{"compound": "MoWRu6Ge8", "space_group": "R3", "method": "r2SCAN meta-GGA", "volume [Å³ per atom]": 14.6}
{"compound": "IrPdGe", "space_group": "P4/nmm", "system": "(100) biaxial strain, ε = +2%", "method": "DFT (PBEsol)", "volume [Å³ per atom]": 15.6}
{"compound": "MnRuCo3Ni3", "space_group": "Amm2", "method": "DFT (PBEsol)", "volume [Å³ per atom]": 10.9}
{"compound": "Ni4AgSe8", "space_group": "F-43m", "method": "r2SCAN meta-GGA", "remark": "doubtful: the cells may be in different spin or electronic states, so their differences needn't come from the stated change", "volume [Å³ per atom]": 20.2}
{"compound": "TiPt8", "space_group": "I4/mmm", "method": "PET-OMat-S (machine-learned potential)", "volume [Å³ per atom]": 15.4, "experiment": "volume = 14.96 Å³/atom (diffraction)"}
{"compound": "WC", "space_group": "P2_13", "method": "BEEF-vdW", "volume [Å³ per atom]": 10.7, "experiment": "WC (P-6m2): volume = 10.38 Å³/atom (300 K, diffraction)"}
{"compound": "Li4Sr4Bi3Sb", "space_group": "I4mm", "method": "HSE06 hybrid DFT", "volume [Å³ per atom]": 28.9}
{"compound": "MnCoNi14", "space_group": "Amm2", "method": "DFT (PBEsol)", "volume [Å³ per atom]": 10.5}